Task: estimate the PBEsol+D3(BJ) result for C10H12P2O4 (P-1).
Answer: conduction-band effective mass 1.78 mₑ

Task: estimate the DFT-HSE06 result for triclinic Hg2GeSiAs4 (P1).
Answer: calculated band gap 0.00 eV

Q: What does PBEsol+D3 give for LaF3 (P63/mmc)?
A: The calculated smallest valence-to-conduction band gap at the same k-point is 6.193 eV.
Experiment gives LaF3 (P-3c1) a band gap of 9.7 eV.

Task: estimate the DFT-HSE06 result for orthorhombic disilicon dinitride oxide (Cmc21) (shear strain of +2.4% between the [100] and [010] directions).
Answer: calculated band gap 6.61 eV

Task: estimate the DFT-r2SCAN result for tetragonal CoCu3Al4 (P4/mmm).
Answer: mean atomic volume 12.5 Å3/atom

Q: What does LAK give for tetragonal CaSc2Pt3 (P4/mmm) (remark: doubtful: it includes the strain energy of another functional's geometry)?
A: The E_f is -1.24 eV/atom.

Task: estimate the r2SCAN+rVV10 result for tetragonal Ni4SnSb (P4mm).
Answer: electronic density of states near the Fermi level (within about 0.2 eV) 0.644 states/eV per atom

Task: estimate the WC result for chalcopyrite silver aluminum selenide (uniaxial strain ε = -0.5% along [001]).
Answer: mean atomic volume 24.1 Å3/atom
In experiments on unstrained AgAlSe2 (I-42d), the volume is 23.83 Å³/atom (diffraction).

Q: What does r2SCAN+D3(BJ) give for rhombohedral Sb2Se2Te (R-3m) (uniaxial strain ε = -2% along [0001])?
A: The strain energy is 1.145 meV per atom and the uniaxial stress (tension positive) is -0.652 GPa.

Task: estimate the HSE12s result for tetragonal Li3In (I4/mmm).
Answer: electronic density of states near the Fermi level (within about 0.2 eV) 0.362 states/eV per atom, average Fermi velocity 9.397 10⁵ m/s, VRH shear modulus G 14.64 GPa, modulus of elasticity (Hill average) 36.72 GPa, Poisson's ratio from the Hill-averaged bulk and shear moduli 0.254 and longitudinal sound speed in the polycrystalline material 3.821 km s⁻¹

Q: What does DFT-r2SCAN give for orthorhombic nickel trialuminide (Pmmm) (+1.6% (001) biaxial strain)?
A: The electronic density of states near the Fermi level (within about 0.2 eV) is 0.397 states/eV per atom, the average Fermi velocity is 7.599 10⁵ m/s and the mean in-plane normal stress in the tension-positive convention is 1.972 GPa.

Task: estimate the DFT-r2SCAN result for cubic In2Si (Fm-3m) (remark: without LO-TO splitting).
Answer: highest-frequency Γ mode without LO–TO splitting 170 cm-1

Q: What does DFT-HSE06 give for triclinic Ti2TaMoC3 (P-1) (-0.5% (010) biaxial strain)?
A: The mean atomic volume is 11.5 Å3/atom.

Task: estimate the MS0 result for tetragonal La2NBi (P4/nmm).
Answer: electronic density of states near the Fermi level (within about 0.2 eV) 0.093 states/eV per atom

Q: What does DFT-r2SCAN give for monoclinic Sr2YScAu4Zn4 (C2/m)?
A: The unit-cell parameter a is 17.00 angstrom, the lattice parameter b is 4.512 angstrom, the unit cell dimension c is 7.833 angstrom, the crystallographic density Dx is 8.460 g/cm3, the average distance from each atom to its closest neighbor is 2.789 angstrom and the lattice parameter β (conventional cell) is 117.4 deg.

Task: estimate the DFT-PBEsol result for trigonal Sc2In3YP6 (P3m1).
Answer: E_f -0.71 eV/atom